[HISS] cubic AtH4N (space group P-43m, No. 215), (1 1 0) surface plane, 6.2 Å thick film: electron affinity = 2.11 eV
[DFT (PBEsol)] six-layer hexagonal BaO3Ru, Sb substitutional on Ru (site 2 of 2), 1-in-6 replacement: N(E) within ~0.4 eV of E_F = 0.596 states/eV per atom
[DFT (r2SCAN)] monoclinic Cu3In2Pd4 (space group C2/m, No. 12), (0 1 0) surface plane, 8.1 Å thick film: WF = 4.52 eV
[hybrid DFT (HSE06)] AlCo2Mn, (110) film, thickness: approx. 10 Å (remark: doubtful: the cells may be in different spin or electronic states, so their differences needn't come from the stated change): total magnetic moment per atom = 1.52 μB/atom
[HSEsol] tetragonal BiLa2SbSc2 (space group I4mm, No. 107): volume = 28.4 Å^3/atom
[DFT (r2SCAN)] La5CS4, (110) film, about 13 Å thick ({210} on the underlying cubic axes), with Y for the outermost La: N(E) within ~0.2 eV of E_F = 0.435 states/eV per atom
[AM05] MnCo2Ge (space group Fm-3m): N(E) within ~0.4 eV of E_F = 0.441 states/eV per atom, DOS spin polarization near E_F = 54.14 %, largest single-site spin moment (m_max) = 2.996 μB [lab value: ordered moment = 3.25 μB (for Mn, XMCD)]
[PET-OMat-S (machine-learned potential)] ScPtGa (space group P-62m): bulk modulus B = 119 GPa